DFT results

Crystal & Symmetry & Case & Functional & Atomic volume [A^3/atom] & measured \\
\hline
Li₃SbTe₄ & I4̄2m & - & PET-OMAD-S (machine-learned potential) & 31.2 & - \\
Ag₅PdSn₂ & Pmm2 & - & LDA & 17.1 & - \\
GaAl₃N₄ & P3m1 & (0001)-plane biaxial strain: +3% & MACE-MPA-0 (machine-learned potential) & 11.4 & - \\
L10 FeNi & P4/mmm & - & PBE & 11.4 & volume 11.49 Å³/atom (diffraction) \\
Hf₂ZrTiN₄ & Cm & (010)-plane biaxial strain: +3% & PBEsol & 11.5 & - \\
zirconium silicate & Cmmm & pressurized to 3 GPa & PBE & 10.4 & ZrSiO4 (I41/amd) at ambient pressure: volume 10.86 Å³/atom (diffraction) \\
magnesium oxide & Fm3̄m & - & LDA & 9.2 & volume 9.34 Å³/atom (296 K, diffraction) \\
zinc-blende GaN & F-43m & - & PET-OMAD-S (machine-learned potential) & 11.4 & GaN (P63mc): volume 11.52 Å³/atom (diffraction) \\
HfZrN & Cmmm & -2% uniaxial strain along [010] & r2SCAN & 15.6 & - \\
SmNiFeSn₂ & I4̄m2 & pressurized to 2 GPa & PBEsol & 19.8 & - \\
ScInAl2N4 & I-4 & -1% biaxial strain in the (001) plane & LDA & 12.1 & - \\
CuBr & Pa-3 & at 2 GPa & GFN1-xTB (tight binding) & 21.4 & CuBr (F-43m) at ambient pressure: volume 23.09 Å³/atom (diffraction) \\
Mo4Ag & I4/mmm & - & SevenNet-l3i5 (machine-learned potential) & 17.2 & - \\
fluorite-type PtGa2 & Fm-3m & - & RPBE & 18.6 & volume 17.21 Å³/atom (diffraction) \\
Li₂AuSb & F4̄3m & +1.6% strain applied along the [111] axis & PBEsol & 17.4 & unstrained Li2AuSb (F-43m): volume 16.71 Å³/atom (diffraction) \\
Ag₁₂Sn₃Sb & Pmm2 & - & PET-OMat-S (machine-learned potential) & 19.6 & - \\